{"formula": "ordered Hf0.25Zr0.5Ti0.25SO", "sg": "C2", "xc": "PBEsol", "average bond length from O to its 3 closest atoms [Å]": 2.169, "average bond length from S to its 3 closest atoms [Å]": 2.550}
{"formula": "LuNi4Sn", "sg": "F-43m", "case": "neutral Lu-on-Ni antisite, 24-atom cell, from the pure elements", "xc": "PBE", "formation energy E_f [eV]": 1.21}
{"formula": "hexagonal InN", "case": "(11-20) facet, film thickness 7.1 Å", "xc": "PBE", "surface energy σ [J m-2]": 1.24}
{"formula": "V5B2Si T2 phase", "case": "Nb substituting for vanadium (Nb_V) (14-fold site), doped with 10% niobium", "xc": "LDA", "electronic density of states near the Fermi level (within about 0.4 eV) [states/eV per atom]": 0.519}
{"formula": "CaBi2", "sg": "Cmcm", "case": "(001) facet, film thickness 4.5 Å", "xc": "revPBE+D3(BJ)", "electronic density of states near the Fermi level (within about 0.2 eV) [states/eV per atom]": 0.800}
{"formula": "Zr2OsCu", "sg": "P4/mmm", "case": "(110) facet, film thickness 9.2 Å", "xc": "MACE-MPA-0 (machine-learned potential)", "surface energy σ [J m-2]": 1.57}
{"formula": "HfZrTiSe6", "sg": "P3m1", "case": "Br substituting for Se (Br_Se) (site 5 of 6), doped with 4.17% bromine", "xc": "LDA", "electronic density of states near the Fermi level (within about 0.4 eV) [states/eV per atom]": 0.266}
{"formula": "Cu3Ir", "sg": "Pm-3m", "xc": "PBEsol", "crystallographic density D_x [g/cm^3]": 13.11, "average nearest-neighbour interatomic distance [Å]": 2.578, "a [Å]": 3.646, "average bond length from Ir to its 12 closest atoms [Å]": 2.578, "average bond length from Cu to its 12 closest atoms [Å]": 2.578}
{"formula": "LiFeP", "sg": "P4/nmm", "case": "Mo substituting for Fe (Mo_Fe), 1 in every 8 substituted", "xc": "PET-OMat-S (machine-learned potential)", "energy of substitution [eV]": 1.38}
{"formula": "MgAl", "sg": "R-3m", "case": "(10-10) facet, film thickness 8.8 Å", "xc": "PBE", "calculated band gap [eV]": 0.00, "measured": "bulk MgAl (phase not stated): band gap 0 eV (metallic, no gap)"}
{"formula": "ordered In0.5Ga0.5Se0.5S0.5", "case": "2D slab", "xc": "HSE06", "remark": "doubtful", "E_vac − E_CBM [eV]": 4.01}
{"formula": "ordered In0.4Ga0.2Al0.4As", "sg": "R3m", "case": "(11-20) facet, film thickness 4.2 Å", "xc": "PET-OMAD-S (machine-learned potential)", "surface energy σ [J m-2]": 0.54}
{"formula": "WAl5", "sg": "P6322", "xc": "revPBE", "remark": "doubtful: it includes the strain energy of another functional's geometry", "formation energy [eV atom⁻¹]": -0.15}
{"formula": "TiO2", "sg": "Pnma", "case": "(001) facet, film thickness 9.0 Å", "xc": "PBEsol", "ionisation energy [eV]": 6.66, "measured": "TiO2 (P42/mnm): ionisation energy 7.36 eV (single crystal, (001) face, photoelectron spectroscopy)"}
{"formula": "Ta3Cu", "sg": "Pm-3m", "xc": "PBEsol", "a [Å]": 4.024, "crystallographic density D_x [g/cm^3]": 15.46, "average nearest-neighbour interatomic distance [Å]": 2.845, "shortest interatomic distance [Å]": 2.845}
{"formula": "ordered Si0.5Ge0.5", "sg": "Imm2", "case": "Sb substituting for Ge (Sb_Ge) (next to 3 Ge and 1 Si), -1% in-plane biaxial strain, (001)-oriented (hexagonal parent {10-10}), doping level 1 in 16", "xc": "PBEsol", "remark": "doubtful: it includes the strain energy of another functional's geometry", "energy of substitution [eV]": 0.80}